* In2Ga2SeTe3 in Fmm2, +2.4% biaxial strain in the (001) plane, other dimensions held: r²SCAN+rVV10 theoretical band gap 0.19 eV
* Sc2YLaO6 in I-42m: PBEsol density 5.471 g/cm³, mean distance to the nearest neighbour 2.117 Å, lattice constant a 5.597 Å, lattice constant c 8.017 Å, mean distance from the Sc site to its 6 nearest neighbours 2.057 Å
* Sc2AlLaO6 in P-3m1: MACE-MPA-0 (machine-learned potential) lowest optical phonon at the zone centre (negative if imaginary) -203.3 cm⁻¹
* MoP in P-6m2, at 1.5 GPa: PBEsol resistivity times mean free path, ρλ (in the basal plane) 12.39 10⁻¹⁶ Ω m², resistivity times mean free path, ρλ (along c) 8.902 10⁻¹⁶ Ω m²
* MoNbS4, 2D form: BLYP (remark: doubtful: it includes the strain energy of another functional's geometry) energy of formation -0.96 eV per atom
* NiPtCo in Imm2, +1.5% [100] uniaxial strain, lateral dimensions fixed: LDA net moment 0.91 μB per atom
* Ge2S2TeSe in P3m1: optB88-vdW energy of formation -0.17 eV per atom
* Al4P3As in Amm2, +2.4% [010] uniaxial strain, lateral dimensions fixed: HSE06 theoretical band gap 2.06 eV
* luzonite-type GaIn3As4 in P-43m: PBEsol energy of formation -0.21 eV per atom
* GaIn4P5 in Cm, biaxially strained by -1.5% in the (010) plane: LDA mean electron mass 0.07 electron masses
* alarsite (AlAsO4), uniaxial [0001] strain of +1.6%: HSE06@PBE theoretical smallest direct gap 5.711 eV
* NbBa2BiO6 in P4/mmm: WC theoretical band gap 0.00 eV [expt.: NbBa2BiO6 (double perovskite, R-3): band gap 2.8 eV (film, 300 K, UV-vis-NIR absorption)]
* rutile SnO2 in P42/mnm: RPBE bulk modulus 161 GPa [expt.: bulk modulus 203 GPa (polycrystal, 293 K, adiabatic)]
* HgCdSTe in R3m: PET-OMAD-S (machine-learned potential) energy of formation -0.27 eV per atom
* Ge5Si in P3m1, at 0.5 GPa: GW (G0W0 from PBE) (remark: doubtful: the step to a band edge, which was taken from another method's bands, may not hold here) theoretical band gap 0.66 eV
* SnGe in F-43m: GFN1-xTB (tight binding) shear modulus (Hill average) 22.66 GPa, Young's modulus (Hill average) 60.90 GPa, energy relative to the P3m1 structure -50.60 meV/atom, Poisson's ratio (Hill average) 0.344, Vickers hardness (empirical estimate) 3.422 GPa, longitudinal speed of sound in a polycrystal 4.117 km/s
* Ta2Ru2IrCo3 in C2/m: PBEsol lattice constant a 9.096 Å, lattice constant b 5.326 Å, lattice constant c 5.300 Å, density 14.70 g/cm³, mean distance to the nearest neighbour 2.635 Å, β of the conventional cell 124.8 °
* WSSe in P-3m1, uniaxial [11-20] strain of -1.5%: optB88-vdW volume 19.7 Å³ per atom
* InAlN2 in Pmn21, at 3 GPa: MACE-MPA-0 (machine-learned potential) volume 12.8 Å³ per atom
* InAg3Au in R3m, biaxially strained by -0.75% in the (0001) plane: PBEsol mean in-plane stress, positive in tension -0.927 GPa
* SnZn2GeO6 in R3, biaxially strained by +1.5% in the (10-10) plane: PBE lattice constant c 13.95 Å, density 6.324 g/cm³, mean distance to the nearest neighbour 1.974 Å, shortest distance from O to its first shell of neighbours 1.920 Å, longest distance from O to its first shell of neighbours 2.337 Å, strain normal to the (10-10) plane -1.131 %
* TaNb3C4 in C2/m: PW91 theoretical band gap 0.00 eV
* Cd3MgS2Se2 in Cm, biaxially strained by -3% in the (001) plane: r2SCAN hole mass (harmonic mean over directions) 0.348 m_e
* NbTiHfN3 in P3m1: optB88-vdW volume 10.7 Å³ per atom
* MnB4 in Immm, spins alternating (001) planes: PBEsol largest spin moment on one atom 0.583 μB, energy relative to the ferromagnetic start -5.72 meV per Mn atom
* Sn2O3 in P21/c: PBE volume 14.5 Å³ per atom
* InZn in P-6m2, in the CdIn lattice: LDA density of states within about 0.2 eV of the Fermi level 0.430 states/eV per atom, mean Fermi velocity 12.90 10⁵ m/s
* TaNbO5 in P2/m: PBE volume 17.8 Å³ per atom
* Sn2ZnCdO6 in R3, +1% biaxial (0001) strain at constant perpendicular cell length: PBE theoretical band gap 1.18 eV
* SnGeSi8 in R3m, biaxially strained by +0.75% in the (0001) plane: PBE lattice constant a 3.994 Å, lattice constant c 48.54 Å, density 3.091 g/cm³, mean distance to the nearest neighbour 2.397 Å, shortest distance from Sn to its first shell of neighbours 2.523 Å, longest distance from Sn to its first shell of neighbours 2.617 Å
* InAl3N4 in P3m1, at 15 GPa: PBE0@PBE theoretical band gap 3.47 eV
* In4PbTe7 in P-3m1: r2SCAN density of states within about 0.4 eV of the Fermi level 0.262 states/eV per atom